Simulation summary

formula & symmetry & case & method & theoretical VBM–CBM gap [eV] & lab value \\
\hline
Br6CrNi & - & two-dimensional structure & hybrid DFT (HSE06) & 0.00 & - \\
2H-GaSb & - & P = 2 GPa & hybrid DFT (HSE06) & 0.83 & GaSb (P63mc): band gap = 0.84 eV (nanostructure, monochromated valence EELS onset) \\
Ta3VS10 & Pmm2 & - & DFT (PBE) & 0.00 & - \\
InSbS3 & R3m & - & HSE06@PBE & 1.09 & - \\
MoNi & P4/mmm, #123 & - & DFT-LDA & 0.00 & - \\
HfS3 & P21/m, #11 & -3% [001] uniaxial strain & DFT (r2SCAN) & 1.31 & unstrained HfS3 (P21/m): band gap = 1.95 eV \\
S2Te3Zn5 & R3m, #160 & -2.25% [1-100] uniaxial strain & DFT (r2SCAN) & 0.68 & - \\
SSeSn & - & two-dimensional structure & hybrid DFT (HSE06) & 1.71 & - \\
AsGaInN & Pmm2, #25 & under biaxial strain of -2% in the (100) plane & DFT (PBEsol) & 0.00 & - \\
Ta3Ir2Co6Al & Cm & - & DFT (PBEsol) & 0.00 & - \\
cubic O3W & - & under biaxial strain of +1.5% in the (110) plane & DFT (PBE) & 0.60 & unstrained O3W (P21/c): band gap = 2.76 eV \\
Cs2PbGeCl6 & P4/mmm & - & HSE03 & 1.89 & - \\
NiSiTi & F-43m, #216 & - & DFT (r2SCAN) & 0.89 & - \\
GeSiTa & P4/mmm, #123 & lattice fixed to that of WGeSi & DFT (r2SCAN) & 0.00 & unstrained GeSiTa (phase not stated): band gap = 0 eV (metallic, no gap) \\
Li2RbSb & Fm-3m, #225 & - & HSEsol & 1.74 & - \\
Mg4AsBr5 & P-62m & on the lattice of Mg4AsCl5 & DFT (PBEsol) & 2.43 & - \\